{"compound": "CoNiAl2", "space_group": "P4/mmm", "method": "PET-OMat-S (machine-learned potential)", "volume [Å³ per atom]": 11.8}
{"compound": "Pd", "space_group": "Fm-3m", "method": "SevenNet-l3i5 (machine-learned potential)", "volume [Å³ per atom]": 15.5, "measured": "volume 14.75 Å³/atom (diffraction)"}
{"compound": "ZrTiGe", "space_group": "R3m", "method": "LDA", "volume [Å³ per atom]": 19.2}
{"compound": "rutile IrO2", "method": "SCAN", "volume [Å³ per atom]": 10.6, "measured": "volume 10.68 Å³/atom (diffraction)"}
{"compound": "luzonite Ga0.75Al0.25As", "space_group": "P-43m", "method": "PET-MAD-S 1.6 (machine-learned potential)", "volume [Å³ per atom]": 22.8}
{"compound": "Hf3NbB8", "space_group": "P6/mmm", "method": "PBEsol", "volume [Å³ per atom]": 9.6}
{"compound": "wurtzite InSb", "space_group": "P63mc", "system": "started as wurtzite", "method": "PBE", "volume [Å³ per atom]": 36.1, "measured": "InSb (F-43m): volume 34.12 Å³/atom (diffraction)"}
{"compound": "MAX-phase Ti2CGe", "method": "AM05", "volume [Å³ per atom]": 13.0}
{"compound": "ScPbS2", "space_group": "P4/mmm", "method": "LDA", "volume [Å³ per atom]": 20.9}
{"compound": "TaVGe", "space_group": "P3m1", "method": "PBEsol", "volume [Å³ per atom]": 16.0}
{"compound": "KZnAs", "space_group": "P-6m2", "method": "SCAN", "volume [Å³ per atom]": 26.0, "measured": "KZnAs (P63/mmc): volume 26.43 Å³/atom (diffraction)"}
{"compound": "zinc-blende GaAs", "space_group": "F-43m", "system": "at 2 GPa", "method": "PET-OMAD-S (machine-learned potential)", "volume [Å³ per atom]": 22.1, "measured": "GaAs (F-43m) at ambient pressure: volume 22.59 Å³/atom (diffraction)"}
{"compound": "ordered Ge0.25Si0.75", "space_group": "Fmm2", "system": "+2% uniaxial deformation along [100]", "method": "PBEsol", "volume [Å³ per atom]": 22.0}
{"compound": "NiAs-type PtSb", "space_group": "P63/mmc", "method": "r2SCAN", "volume [Å³ per atom]": 20.9, "measured": "volume 20.10 Å³/atom (diffraction)"}
{"compound": "LaZn", "space_group": "R-3m", "method": "r2SCAN", "volume [Å³ per atom]": 26.4, "measured": "LaZn (Pm-3m): volume 26.37 Å³/atom (diffraction)"}
{"compound": "rock-salt LuS", "system": "-0.75% (001) biaxial strain", "method": "PET-OMat-S (machine-learned potential)", "volume [Å³ per atom]": 19.2, "measured": "unstrained LuS (Fm-3m): volume 18.82 Å³/atom (diffraction)"}
{"compound": "zinc-blende CdS", "system": "+4.5% (001) biaxial strain", "method": "PBE", "volume [Å³ per atom]": 26.4, "measured": "unstrained CdS (F-43m): volume 24.81 Å³/atom (diffraction)"}
{"compound": "half-Heusler HfPtGe", "space_group": "F-43m", "method": "PET-OMAD-S (machine-learned potential)", "volume [Å³ per atom]": 19.0}
{"compound": "SnGeSSe", "space_group": "R3m", "system": "+3% (0001) biaxial strain", "method": "optB88-vdW", "volume [Å³ per atom]": 25.1}
{"compound": "ScAlN2", "space_group": "P-4m2", "method": "PW91+SOC", "volume [Å³ per atom]": 12.6}
{"compound": "tetragonal perovskite PbTiO3", "system": "+2% (001) biaxial strain", "method": "SevenNet-l3i5+D3(BJ) (machine-learned potential)", "volume [Å³ per atom]": 12.8, "measured": "unstrained PbTiO3 (P4mm): volume 12.66 Å³/atom (90 K, diffraction)"}
{"compound": "C15 ZrMo2", "space_group": "Fd-3m", "method": "PET-OMAD-S (machine-learned potential)", "volume [Å³ per atom]": 17.8, "measured": "volume 18.20 Å³/atom (diffraction)"}
{"compound": "fcc K", "method": "SevenNet-0 (machine-learned potential)", "volume [Å³ per atom]": 74.9, "measured": "K (Im-3m): volume 72.23 Å³/atom (78 K, diffraction)"}
{"compound": "NaInS2", "space_group": "R-3m", "method": "PBEsol", "volume [Å³ per atom]": 20.7, "measured": "volume 20.76 Å³/atom (diffraction)"}
{"compound": "akimotoite (MgSiO3)", "system": "under an applied pressure of 6 GPa", "method": "PBE", "volume [Å³ per atom]": 8.8, "measured": "MgSiO3 (R-3) at ambient pressure: volume 8.75 Å³/atom (diffraction)"}
{"compound": "rock-salt CaTe", "space_group": "Fm-3m", "system": "under an applied pressure of 2 GPa", "method": "PET-MAD-S 1.6 (machine-learned potential)", "volume [Å³ per atom]": 31.1, "measured": "CaTe (Fm-3m) at ambient pressure: volume 31.93 Å³/atom (diffraction)"}
{"compound": "zinc-blende HgTe", "system": "under an applied pressure of 2 GPa", "method": "r2SCAN", "volume [Å³ per atom]": 34.0, "measured": "HgTe (F-43m) at ambient pressure: volume 33.50 Å³/atom (diffraction)"}
{"compound": "CsAu3Te2", "space_group": "P-3m1", "method": "r2SCAN", "volume [Å³ per atom]": 35.8}
{"compound": "ZnO", "space_group": "F-43m", "method": "PBE", "volume [Å³ per atom]": 12.3, "measured": "ZnO (P63mc): volume 11.80 Å³/atom (diffraction)"}
{"compound": "RhAgCu2", "space_group": "P4/mmm", "method": "AM05", "volume [Å³ per atom]": 13.2}
{"compound": "L12 PtCu3", "system": "under an applied pressure of 3 GPa", "method": "PBE", "volume [Å³ per atom]": 12.7}
{"compound": "B2 PdMg", "method": "r2SCAN", "volume [Å³ per atom]": 15.7, "measured": "volume 15.19 Å³/atom (diffraction)"}